Experimentally, MnO2 (phase not stated) has a band gap of 0.25 eV.
Task: estimate the SCAN result for MnO₂ (space group Pnnm).
Answer: calculated bandgap 0.51 eV

Task: estimate the r2SCAN meta-GGA result for CoTi₆S₂ (space group P6̄2m) (+5.4% [0001]/[11̄00] shear strain).
Answer: density of states within about 0.2 eV of the Fermi energy 0.615 states/eV per atom, E_strained − E_unstrained 13.03 meV per atom and stress in shear 5.348 GPa

Q: What does GGA-PBEsol give for LaNiGa3 (space group I4mm)?
A: The density of states within about 0.2 eV of the Fermi energy is 0.497 states/eV per atom.

Q: What does HSE06 hybrid DFT give for SnInCuTeSe₃ (space group P1) (uniaxial strain ∥ [010]: -2.4%)?
A: The lattice constant a is 5.705 Å, the unit-cell parameter b is 5.862 Å, the c-axis lattice parameter is 7.091 Å, the theoretical density is 5.551 g/cm3, the mean nearest-neighbor separation is 2.520 Å and the minimum first-shell distance around Cu is 2.465 Å.

Task: estimate the PET-OMat-S (machine-learned potential) result for In4NP2As (space group Pm) (-1% biaxial strain in the (100) plane).
Answer: E_strained − E_unstrained 1.991 meV per atom and mean biaxial stress (tension positive) -1.363 GPa

Q: What does GGA-PBEsol give for Re₃TaTi (space group Fmm2)?
A: The V/N is 15.2 Å3/atom.

Task: estimate the HSE06 hybrid DFT result for CdGePAs (space group Pc).
Answer: theoretical density 5.068 g/cm3, mean nearest-neighbor separation 2.419 Å, lattice constant a 6.915 Å, unit-cell parameter b 8.308 Å, c-axis lattice parameter 6.914 Å and β (conventional cell) 106.3 °

Q: What does GGA-PBEsol give for Ga₂Co₄NbMg (space group P4/mmm)?
A: The E_form is -0.27 eV/atom.

Task: estimate the GFN1-xTB (tight binding) result for HfTiV2N4 (space group Pmm2).
Answer: V/N 8.6 Å3/atom

Task: estimate the DFT-LDA result for TiPtGeSi (space group P4mm).
Answer: elastic constant C13 133.3 GPa, elastic constant C33 293.0 GPa, elastic constant C44 82.23 GPa and νH 0.363

Task: estimate the r2SCAN+D3(BJ) result for Na2Ga2S3Se (space group R3m).
Answer: density of states within about 0.2 eV of the Fermi energy 0.689 states/eV per atom

Q: What does mBEEF give for MoNb₄TaC₃ (space group Cm) (remark: doubtful: it includes the strain energy of another functional's geometry)?
A: The E_form is -0.47 eV/atom.

Task: estimate the GGA-PBEsol result for CaSb₂RuO₆ (space group R3) (uniaxial strain ∥ [0001]: -1.5%).
Answer: V/N 13.8 Å3/atom

Task: estimate the GGA-PBEsol result for Zn₂CuBa (space group R3m).
Answer: E_form -0.14 eV/atom

Q: What does GLLB-SC give for Na2Ta2Se3S (space group P3m1) (+2% biaxial strain in the (0001) plane, other dimensions held)?
A: The calculated bandgap is 1.09 eV.

Q: What does r2SCAN meta-GGA give for LaYSbAs (space group R3m)?
A: The bulk elastic modulus is 66 GPa.

Task: estimate the optB86b-vdW result for AlIn₃Sb₂As₂ (space group P3m1).
Answer: E_form -0.13 eV/atom

In experiments on unstrained Bi2O2Se (I4/mmm), the hole mass is 2.41 m_e (single crystal, longitudinal, ARPES).
Q: What does r2SCAN meta-GGA give for Bi₂O₂Se (space group I4/mmm) (uniaxial strain ∥ [100]: -2.4%)?
A: The hole effective mass mh* harmonically averaged over directions is 0.495 mₑ, the E_strained − E_unstrained is 4.533 meV per atom and the applied uniaxial stress (σ > 0 for tension) is -3.134 GPa.

Task: estimate the r2SCAN meta-GGA result for AuAgCo₄Y₆ (space group I4/mmm) (remark: doubtful).
Answer: lowest Γ-point phonon frequency excluding acoustic modes (imaginary reported as negative) 59.59 cm⁻¹

Q: What does GGA-PBEsol give for K2NaZrOF5 (space group I4mm)?
A: The calculated lowest direct band-gap energy E_dir is 5.040 eV.

Q: What does PBEsol+D3(BJ) give for SiCl₄ (space group I4̄3m) (under 1.5 GPa pressure)?
A: The V/N is 26.4 Å3/atom.

Q: What does GGA-PBEsol give for VAu3 (space group I4/mmm) (remark: not the ground state)?
A: The bulk elastic modulus is 167 GPa.

Q: What does OFR2 give for Ni₂FeTa (space group P4/mmm)?
A: The density of states within about 0.2 eV of the Fermi energy is 0.601 states/eV per atom, the mean Fermi velocity ⟨vF⟩ is 2.011 10⁵ m/s, the near-EF spin polarization is -85.44 % and the maximum local spin moment is 1.036 μ_B.

Q: What does MACE-MPA-0 (machine-learned potential) give for CuAgAs2N4 (space group I-4)?
A: The lowest Γ-point phonon frequency excluding acoustic modes (imaginary reported as negative) is 56.23 cm⁻¹.

Q: What does r2SCAN meta-GGA give for Ti₅Se₄ (space group I4/m)?
A: The density of states within about 0.2 eV of the Fermi energy is 0.718 states/eV per atom.

Task: estimate the r2SCAN meta-GGA result for HgInLaS₃ (space group Cmcm) (uniaxial strain ∥ [100]: +1%).
Answer: lattice constant a 4.321 Å, unit-cell parameter b 14.70 Å, c-axis lattice parameter 10.76 Å, theoretical density 5.348 g/cm3, mean nearest-neighbor separation 2.594 Å and minimum first-shell distance around In 2.784 Å

Task: estimate the MACE-MPA-0 (machine-learned potential) result for W3MoCu2Co10 (space group P4/mmm) (at 5 GPa).
Answer: V/N 11.6 Å3/atom

Q: What does PET-MAD-S 1.6 (machine-learned potential) give for In4BPAs4 (space group Imm2)?
A: The E_form is -0.12 eV/atom.

Q: What does GGA-PBEsol give for Bi₂Al₄GaInSb₄ (space group Cm)?
A: The E_form is -0.03 eV/atom.

Task: estimate the HSE06 hybrid DFT result for Gd3InO (space group Pm-3m).
Answer: density of states within about 0.2 eV of the Fermi energy 0.443 states/eV per atom, near-EF spin polarization 35.51 % and maximum local spin moment 7.073 μ_B

Q: What does optB88-vdW give for Ga₄InCu₂ (space group C2/m) (same cell size and shape as Ag₂InGa₄)?
A: The density of states within about 0.2 eV of the Fermi energy is 0.379 states/eV per atom.

Task: estimate the GGA-PBEsol result for Al₂ScLaO₆ (space group P3̄m1).
Answer: V/N 11.8 Å3/atom